Q: What does DFT-PBE give for CdSO₄ [Cmcm]?
A: The volume per atom is 13 Å^3/atom.
As measured, CdSO4 (Pmn21) has a volume of 12.12 Å³/atom (diffraction).

Task: estimate the DFT-r2SCAN result for AlSb [F-43m] (-1.2% biaxial strain in the (001) plane) (remark: without LO-TO splitting).
Answer: top zone-centre optical mode 322 cm-1
In the lab, unstrained AlSb (F-43m) shows a highest zone-centre phonon of 319 cm⁻¹ (infrared reststrahlen reflectivity).

Q: What does PW91 give for LiBaBi [P-6m2]?
A: The hole effective mass (harmonic mean over directions) is 0.096 m_0.

Q: What does DFT-PBE give for AlScN₂ [I4₁/amd]?
A: The structural energy difference relative to the P3m1 form is -18.58 meV per atom.